Calculations on B3-type ZnS with Cd at 25% cation-site occupancy (cell and ions relaxed to zero stress, single Zn36Cd12S48 SQS cell) with LDA (remark: not checked against measurements) yield a lattice constant a of 5.409 Å.
Calculations on perovskite BaZrO3 with 2 Nd for Ba and 1 Ba vacancy in 8 formula units (lowest arrangement found, stress-free, space group Pmm2, pseudocubic axes a ≤ b ≤ c) with PBEsol (remark: not checked against measurements) yield a lattice constant a of 4.131 Å, a lattice constant b of 4.131 Å, a lattice constant c of 4.139 Å, a volume per formula unit of 70.63 Å³ and a mean bond angle at the anions that join octahedra of 162.5 degrees.
Calculations on rock salt AlN with Be on 4.17% of the cation sites and Zr on 4.17% of the cation sites (stress-free, one quasi-random Al44Be2Zr2N48 cell) with r2SCAN (remark: not checked against measurements) yield a lattice constant a of 4.073 Å.
Calculations on layered hexagonal (held flat) AlN with Ga on 4.17% of the cation sites and Lu on 4.17% of the cation sites (stress-free, one quasi-random Al44Ga2Lu2N48 cell) with LDA (remark: not checked against measurements) yield a lattice constant a of 3.303 Å and a lattice constant c of 4.156 Å.
Calculations on polar orthorhombic (Pca21) ZrO2 with Sc on 6.25% of the cation sites and W on 3.12% of the cation sites (stress-free, one quasi-random Zr29Sc2WO64 cell) with LDA (remark: not checked against measurements) yield a lattice constant a of 5.205 Å, a lattice constant b of 5.004 Å and a lattice constant c of 5.023 Å.
Calculations on zb-ZnO with 8.33% of the cations replaced by Li and 4.17% of the O sites left vacant for charge compensation (cell and ions relaxed to zero stress, single Zn44Li4O46 SQS cell) with r2SCAN (remark: not checked against measurements) yield a lattice constant a of 4.559 Å.
Calculations on the Ruddlesden-Popper form of Ba4Hf3O10 ((001) thin film, biaxial strain ε = -2%, Cmce symmetry, ideal Ruddlesden–Popper axes, a ≤ b) with r2SCAN+rVV10 (remark: not checked against measurements) yield a lattice constant a of 4.079 Å, a lattice constant b of 4.079 Å, a lattice constant c of 30.462 Å, a volume per formula unit of 253.41 Å³ and a mean bond angle at the anions that join octahedra of 174.9 degrees.
Calculations on planar-constrained hexagonal h-GaN with 25% of the cations replaced by Be and 25% by Zr (cell and ions relaxed to zero stress, single Ga24Be12Zr12N48 SQS cell) with LDA (remark: not checked against measurements) yield a lattice constant a of 3.295 Å and a lattice constant c of 4.658 Å.
Calculations on zinc blende Al0.67Sc0.33N with Ti on 8.33% of the cation sites and C on 8.33% of the anion sites (stress-free, one quasi-random Al28Sc16Ti4C4N44 cell) with PBEsol (remark: not checked against measurements) yield a lattice constant a of 4.563 Å.
With r2SCAN, we obtain for ScPtGa [Pnma] a lattice constant a of 6.3662 Å, a lattice constant b of 4.3359 Å and a lattice constant c of 7.506 Å. When it is measured, a = 6.308, b = 4.334, c = 7.514 Å (Guinier powder XRD, on the paper's own axes).
Calculations on planar-constrained hexagonal h-AlN with 16.7% of the cations replaced by Mg and 16.7% by Ti (Al32Mg8Ti8N48 SQS supercell, one configuration, coherent with wurtzite (0001) at +3% biaxial strain) with r2SCAN+rVV10 (remark: not checked against measurements) yield a lattice constant a of 3.281 Å and a lattice constant c of 4.279 Å.
Calculations on vacancy-compensated layered hexagonal AlN (buckling fixed at zero, 6.25 cation% Mg, 2.08% of N sites vacant) (cell and ions relaxed to zero stress, single Al45Mg3N47 SQS cell) with LDA (remark: not checked against measurements) yield a lattice constant a of 3.301 Å and a lattice constant c of 4.103 Å.
Calculations on layered hexagonal (held flat) ZnO with Se on 8.33% of the anion sites (stress-free, Zn48O44Se4 cell) with r2SCAN (remark: not checked against measurements) yield a lattice constant a of 3.458 Å and a lattice constant c of 4.708 Å.
With PBEsol, we obtain for perovskite BaTiO3 with 2 N substituting for O and 1 O vacancy per 8 formula units (lowest-energy configuration found, zero stress, space group P1, pseudocubic axes with a ≤ b ≤ c) (remark: not checked against measurements) a lattice constant a of 3.957 Å, a lattice constant b of 4.009 Å, a lattice constant c of 4.039 Å, a volume per formula unit of 64.08 Å³, a mean bond angle at the anions that join octahedra of 171.0 degrees and a largest deviation of a cell angle from 90° of 0.2 degrees.
Calculations on a (100) TiO2/SiO2 SL (anatase) (2 and 1 cation planes in turn, stress-free, space group P1, the ideal anatase cell's axes) with r2SCAN+rVV10 (remark: not checked against measurements) yield a lattice constant a of 3.499 Å, a lattice constant b of 3.759 Å, a lattice constant c of 10.053 Å, a volume per formula unit of 33.05 Å³ and a largest deviation of a cell angle from 90° of 0.5 degrees.
With LDA, we obtain for zinc blende AlN with Sb on 8.33% of the cation sites (stress-free, one quasi-random Al44Sb4N48 cell) (remark: not checked against measurements) a lattice constant a of 4.402 Å.